Computed values

Task: estimate the r²SCAN+U result for monoclinic SrCaCrNbO$_6$ (#7).
Answer: volume 12 Å³/atom

Task: estimate the r²SCAN+rVV10 result for the (102) face of tetragonal Ag$_2$HgGeTe$_4$ (#121).
Answer: E$_{surf}$ 0.4 J/m^2

Task: estimate the r2SCAN result for monoclinic Cu$_2$CdSiTe$_2$Se$_2$ (#5).
Answer: volume 25 Å³/atom

Task: estimate the r²SCAN+DMFT at 600 K with a fixed double counting result for orthorhombic Fe$_{13}$Ga$_3$ (#38).
Answer: relative resistivity variation (assumed scattering rate 1/τ → 0.1/τ) 4 %, S²σ (paramagnetic, DMFT, T = 600 K) 0.1 μW/(cm K²) and electronic thermal conductivity κ$_e$ in the paramagnetic state at 600 K from DMFT 11.2 W/mK

Task: estimate the r²SCAN+U result for brannerite-type CuV$_2$O$_6$ (#12).
Answer: maximum on-site magnetic moment 0.72 Bohr magnetons, saturation magnetization 0.00 T and energy change from FM to the most stable non-FM ordering -3 meV per magnetic atom
In the lab, CuV2O6 (P-1) shows an ordered moment of 0.72 μB (for Cu, assuming one of two possible magnetic structures, extrapolated to 0 K, by neutron diffraction, on a powder).

Q: What does r2SCAN give for orthorhombic ZrTi$_3$N$_4$ (#65)?
A: The superconducting gap variation over the Fermi surface (r2SCAN) is 35 %, the clean-limit coherence length (r2SCAN) is 39 nm, the r2SCAN London penetration depth λ$_L$ in the clean limit is 37 nm, the λ$_{ep}$⟨(ħω)²⟩ with the r²SCAN functional is 1196 meV² and the r2SCAN logarithmically averaged phonon energy ħω_log is 29.8 meV.

Q: What does HSE06 give for tetragonal In$_2$GeTe (#122) (carriers: electrons)?
A: The min[E$_{CB2}$(k) − E$_{CB1}$(k)] for k near the CBM (HSE06, up to 5 eV) is 1.18 eV.

Task: estimate the HSE06, on the structure from r²SCAN result for monoclinic Na$_2$MnGeO$_4$ (#7).
Answer: high-frequency relative permittivity 2.75

Task: estimate the r2SCAN result for chalcopyrite CuAlTe$_2$ (temperature: 300).
Answer: lattice thermal conductivity along the most conductive direction at room temperature (BTE, r2SCAN) 9.91 W/mK, mean κ$_{lat}$ at room temperature with no phonon–isotope scattering (r2SCAN phonon BTE) 10.08 W/mK, Γ$_{4ph}$/Γ$_{total}$ of heat-carrying phonons at room temperature (r2SCAN, BTE) 15.6 %, κ-weighted median phonon MFP (r2SCAN, BTE, 300 K) 148.3 nm, lattice contribution to the thermal conductivity along a at room temperature (Boltzmann transport, r2SCAN functional) 9.91 W/mK and b-axis lattice thermal conductivity at room temperature from the Boltzmann transport equation with r2SCAN 9.91 W/mK
Experimentally, it has a thermal conductivity of 0.0325 W/(cm K) (chalcopyrite).

Task: estimate the r²SCAN+U result for triclinic CuMn$_2$(PO$_4$)$_2$ (#2).
Answer: maximum on-site magnetic moment 4.19 Bohr magnetons, saturation magnetization 0.68 T and energy change from FM to the most stable non-FM ordering -28 meV per magnetic atom

Q: What does Boltzmann equation in the hybrid HSE06 give for monoclinic Cu$_3$SnP$_7$ (#11)?
A: The relative coherence contribution to the lattice thermal conductivity at room temperature (BTE, HSE06) is 4.88 %, the κ$_L$,max/κ$_L$,min (HSE06, 300 K) is 1.57, the κ$_L$ along the lowest-κ$_L$ direction (HSE06, 300 K) is 2.54 W/mK, the mean phonon Γ/ω (HSE06, 300 K) is 1.4 % and the orientationally averaged κ$_{ph}$ at room temperature from the BTE with HSE06 force constants is 3.14 W/mK.

Q: What does derived from AMSET without the carriers' screening of phonons (r²SCAN's bands fitted to HSE06's, with spin-orbit coupling), and from the phonons' Boltzmann equation (r²SCAN+rVV10) give for rhombohedral Mg$_4$ZnSe$_5$ (#160)?
A: The ZT_max (n-type, T = 600 K, κ$_{ph}$ scaled from 300 K) is 0.0248.

Q: What does r2SCAN give for orthorhombic AgHg$_2$BS$_4$ (#31)?
A: The modulus of rigidity is 22 GPa and the Young's modulus is 58 GPa.

Q: What does r2SCAN give for orthorhombic Bi$_2$MoO$_6$ (#29)?
A: The bulk modulus is 46 GPa.

Q: What does r2SCAN give for Pr3NiSn7 (Amm2)?
A: The modulus of rigidity is 36 GPa and the Young's modulus is 91 GPa.

Task: estimate the DD-RSH-CAM with spin-orbit coupling result for rhombohedral BaHgO$_2$ (#166).
Answer: computed E$_{gap}$ 5.6 eV

Q: What does r²SCAN+rVV10 give for T2-MgAl$_2$C$_2$?
A: The theoretical density is 3.01 g/cm^3, the E$_{compound}$ − E$_{competing}$ phases is -43 meV per atom and the cohesive energy E$_c$ is 5.15 eV atom⁻¹.

Q: What does r2SCAN give for monoclinic FeCoB$_2$ (#11)?
A: The theoretical density is 7.24 g/cm^3, the E$_{compound}$ − E$_{competing}$ phases is 39 meV per atom and the DOS at the Fermi level is 0.46 per eV per atom.

Task: estimate the Ziman's formula (on r²SCAN's electron-phonon coupling, with PBEsol's spin-orbit correction) result for Ba2Au3Si (Fmmm).
Answer: phonon-limited TCR at room temperature (r2SCAN, including any SOC correction) 0.350 % per K

Q: What does r2SCAN give for rhombohedral NaTaN$_2$ (#166)?
A: The net magnetic moment μ is 0.0 μB/atom.

Task: estimate the r2SCAN result for wurtz-stannite AgCd$_2$GaS$_4$.
Answer: theoretical density 4.69 g/cm^3, E$_{compound}$ − E$_{competing}$ phases -1 meV per atom and cohesive energy E$_c$ 3.18 eV atom⁻¹
In experiments on it, the density is 4.726 g/cm³ (orthorhombic, X-ray density).

Task: estimate the an optimally tuned hybrid (PBE-based) result for Ag2BeSiTe4 (I-4).
Answer: SR exact-exchange weight from optimal tuning 32.1 % and spread of the Wannier function used for tuning 3.19 Å²

Q: What does r2SCAN give for triclinic CaRuO$_4$ (#2)?
A: The modulus of rigidity is 40 GPa and the Young's modulus is 104 GPa.

Task: estimate the r2SCAN result for monoclinic BaBS$_3$ (#14).
Answer: theoretical density 3.13 g/cm^3, E$_{compound}$ − E$_{competing}$ phases 18 meV per atom and cohesive energy E$_c$ 4.72 eV atom⁻¹